Calculated properties

r2SCAN predicts that Ta2WAl (P4/mmm) has a mass density of 14.14 g cm⁻³, an average nearest-neighbor distance ⟨dNN⟩ of 2.797 Å, a unit-cell parameter a of 3.338 Å, a c of 6.036 Å and an average Ta-site bond length (14 nearest neighbors) of 2.986 Å.

r2SCAN+D3(BJ) gives monoclinic C18H8N4O2 (C2/m, no. 12) (+2% strain applied along the [100] axis) a volume of 10 Å³/atom. As measured, unstrained C18H8N4O2 (C2/m) has a volume of 10.04 Å³/atom (296 K, diffraction).

LAK gives Ni5Ag2Sb (I4/mmm) a computed E_gap of 0.0 eV.

r2SCAN predicts that orthorhombic Be2Cd3Se5 (Imm2, no. 44) has a computed E_gap of 1.6 eV.

PET-OMat-S (machine-learned potential) predicts that rhombohedral GaZnCu2Y4 (R-3m, no. 166) has a volume of 22 Å³/atom.

WC predicts that monoclinic Sn2Ga4La3 (C2/m, no. 12) (remark: doubtful: it includes the strain energy of another functional's geometry) has a formation enthalpy of -0.7 eV atom⁻¹.

HSE06 predicts that tetragonal MnBa2SO6 (P4/mmm, no. 123) (remark: not the ground state) has a net magnetic moment μ of 0.4 μ_B/atom.

vdW-DF2 gives orthorhombic Ni4RuSi5 (Cmmm, no. 65) an electronic density of states near the Fermi level (within about 0.2 eV) of 0.344 states/eV per atom.